Calculations on Cd2MnS3 in P63mc, hexagonal ((11-20)-plane biaxial strain: +3%, cell clamped out of plane) with PBE0 (remark: not the ground state) yield a maximum local spin moment of 4.554 μ_B. With HSE, we obtain for SrCuO2 in Cmcm a maximum local spin moment of 0.715 μ_B. Calculations on NaFeI4 in I-4, tetragonal with GGA-PBEsol (remark: not the ground state) yield a maximum local spin moment of 3.571 μ_B and a hole effective mass (harmonic mean over directions) of 0.978 mₑ. With r2SCAN+rVV10, we obtain for CaMgVI6 in P312, trigonal (+1% (0001) biaxial strain) a maximum local spin moment of 2.657 μ_B. With LDA+U, we obtain for GdGa3O6 in R3, rhombohedral (+2.4% [0001] uniaxial strain, lateral dimensions fixed) a maximum local spin moment of 6.861 μ_B. With HSE, we obtain for LiRuF6 in P312, trigonal (+1.2% (0001) biaxial strain) a maximum local spin moment of 1.893 μ_B, an E(ε) − E(0) of 0.620 meV atom⁻¹ and a mean in-plane normal stress in the tension-positive convention of 0.598 GPa. Calculations on CuSiO3 (copper metasilicate) in Pmma, orthorhombic with GGA-PBEsol (remark: not the ground state) yield a maximum local spin moment of 0.686 μ_B. Calculations on ilmenite-type sodium manganese trichloride (-3% (11-20) biaxial strain) with r²SCAN yield a maximum local spin moment of 4.555 μ_B, an E(ε) − E(0) of 6.628 meV atom⁻¹ and a mean in-plane normal stress in the tension-positive convention of -1.564 GPa. With GGA-PBEsol, we obtain for PrGaSe2 in Pm, monoclinic a maximum local spin moment of 1.937 μ_B. Measurements on MnNiO3 (R-3) find an ordered moment of 2.2 μB (for Mn, neutron diffraction). Calculations on ilmenite-type MnNiO3 with HSE yield a maximum local spin moment of 2.699 μ_B. Calculations on OsAlCl6 in R-3m, rhombohedral (lattice fixed to that of OsTlCl6) with r2SCAN+rVV10 yield a maximum local spin moment of 1.760 μ_B. Calculations on MnPdO4 in P-1 with optB88-vdW yield a maximum local spin moment of 2.649 μ_B. With B3PW91, we obtain for Na3CrH6 in R-3, rhombohedral a maximum local spin moment of 2.961 μ_B. With r2SCAN+rVV10, we obtain for Ba2CuNiO4 in C2/m (-1% biaxial strain in the (001) plane) a maximum local spin moment of 0.563 μ_B, an E(ε) − E(0) of 2.029 meV atom⁻¹ and a mean in-plane normal stress in the tension-positive convention of -2.117 GPa. With r²SCAN, we obtain for BaSrLaRuO6 in R3, rhombohedral (+3% [11-20] uniaxial strain) (remark: not the ground state) a maximum local spin moment of 1.822 μ_B, an E(ε) − E(0) of 5.020 meV atom⁻¹ and a uniaxial stress σ (positive in tension) of 3.766 GPa. Measurements on unstrained MnGa2Se4 (I-4) find an ordered moment of 4.8 μB (for Mn, neutron powder diffraction at 4.2 and 3 K). With HSE, we obtain for defect chalcopyrite manganese gallium selenide ((001)-plane biaxial strain: -3.6%, cell clamped out of plane) a maximum local spin moment of 4.496 μ_B, an E(ε) − E(0) of 16.98 meV atom⁻¹ and a mean in-plane normal stress in the tension-positive convention of -3.203 GPa.